DFT results

LiNbS3 (space group C2/m, No. 12)
functional: DFT (PBE)
volume per atom: 20 Å3/atom

Ga2In2AsSb3 (space group Pm, No. 6), ε_biax = -2% in the (100) plane
functional: DFT (r2SCAN)
volume per atom: 29 Å3/atom

TiTa5Pt6 (space group P2/m, No. 10), at a pressure of 12 GPa
functional: DFT (r2SCAN)
volume per atom: 15 Å3/atom

Cs2ClBr (space group R-3m, No. 166)
functional: DFT (PBE)
volume per atom: 47 Å3/atom

β-LiAl
functional: DFT (PBE)
volume per atom: 16 Å3/atom

iridarsenite (IrAs2)
functional: DFT (PBE)
volume per atom: 18 Å3/atom
measured: volume = 17.34 Å³/atom (diffraction)

MnFe3 (space group P4/mmm, No. 123), ε_biax = +1% in the (110) plane
functional: SevenNet-l3i5 (machine-learned potential)
remark: doubtful: it relaxed to a cell whose proportions differ from the given one's by over 8%
volume per atom: 11 Å3/atom

Pb4SnS2Te3 (space group C2/m, No. 12), ε_biax = -0.5% in the (001) plane
functional: DFT (PBEsol)
volume per atom: 30 Å3/atom

TiRuIrAl (space group P4mm, No. 99)
functional: MACE-MPA-0 (machine-learned potential)
volume per atom: 14 Å3/atom

Cd3SeTe2 (space group Imm2), +0.75% biaxial strain in the (010) plane
functional: bond-order (force field)
volume per atom: 32 Å3/atom

GdNiBi (space group F-43m, No. 216)
functional: DFT (PBEsol)
volume per atom: 22 Å3/atom

Sn3PbSe2Te2 (space group I4/mmm, No. 139), ε_biax = -3% in the (001) plane
functional: MACE-MPA-0 (machine-learned potential)
volume per atom: 29 Å3/atom

KBr2Cl (space group P4/mmm, No. 123)
functional: DFT (PBEsol)
volume per atom: 38 Å3/atom

Ge5SiN8 (space group R-3m, No. 166), ε_[1-100] = -3.6%, uniaxial
functional: DFT (r2SCAN)
volume per atom: 9 Å3/atom

Nb3Ru2Al7 (space group Fmmm), -1% biaxial strain in the (100) plane
functional: MACE-MPA-0 (machine-learned potential)
volume per atom: 16 Å3/atom

Mn3Sn (space group P6_3/mmc, No. 194), ISPIN = 1
functional: AM05
volume per atom: 13 Å3/atom

Zr2RhGa (space group Pmmm, No. 47)
functional: PET-OMat-S (machine-learned potential)
remark: doubtful: it relaxed to a cell whose proportions differ from the given one's by over 8%
volume per atom: 18 Å3/atom

defect chalcopyrite CdGa2Te4
functional: SevenNet-l3i5 (machine-learned potential)
volume per atom: 34 Å3/atom
measured: volume = 31.32 Å³/atom (diffraction)

SrLuAl4Ge4 (space group P2/m), +2.4% biaxial strain in the (001) plane
functional: PET-MAD-S 1.6 (machine-learned potential)
volume per atom: 22 Å3/atom

Cd2InAl3O8 (space group Cm, No. 8), ε_biax = +1.5% in the (001) plane
functional: MACE-MPA-0 (machine-learned potential)
volume per atom: 12 Å3/atom

SbFeO3 (space group R3m, No. 160), ε_[0001] = -0.75%, uniaxial
functional: SevenNet-l3i5 (machine-learned potential)
volume per atom: 14 Å3/atom

PbBi2Te4 (space group I-4m2, No. 119)
functional: DFT-LDA
volume per atom: 34 Å3/atom

Mg5Zn2O7 (space group R-3m, No. 166), ε_[11-20] = -1.5%, uniaxial
functional: CHGNet 0.3.0 (machine-learned potential)
volume per atom: 10 Å3/atom

Ba2MgB6O12 (space group R-3, No. 148), at a pressure of 3 GPa
functional: DFT (PBE)
volume per atom: 11 Å3/atom
measured: Ba2MgB6O12 (R-3) at ambient pressure: volume = 11.57 Å³/atom (293 K, diffraction)

W2GeSi3 (space group Cm, No. 8), ε_[001] = -1%, uniaxial
functional: PET-MAD-S 1.6 (machine-learned potential)
volume per atom: 14 Å3/atom

Cu3Ti-type Cu3Sn, ε_[001] = -3%, uniaxial
functional: BLYP
volume per atom: 16 Å3/atom
measured: unstrained Cu3Sn (Pmmn): volume = 14.05 Å³/atom (diffraction)

Ba2CrGaO5 (space group Imma)
functional: PBE+U
volume per atom: 15 Å3/atom

corundum-type Ti2O3 (space group R-3c)
functional: DFT (PBEsol)
volume per atom: 10 Å3/atom
measured: volume = 10.44 Å³/atom (diffraction)

Rb2PdAgF6 (space group Fm-3m, No. 225)
functional: PET-MAD-S 1.6 (machine-learned potential)
volume per atom: 16 Å3/atom

Pb3ZnS4 (space group R-3m, No. 166), at a pressure of 6 GPa
functional: DFT (r2SCAN)
volume per atom: 22 Å3/atom

Ta3WC2N2 (space group Cm, No. 8)
functional: DFT (PBEsol)
volume per atom: 11 Å3/atom

Ga2AlP3 (space group P3m1, No. 156), ε_[1-100] = -1.2%, uniaxial
functional: DFT (PBE)
volume per atom: 21 Å3/atom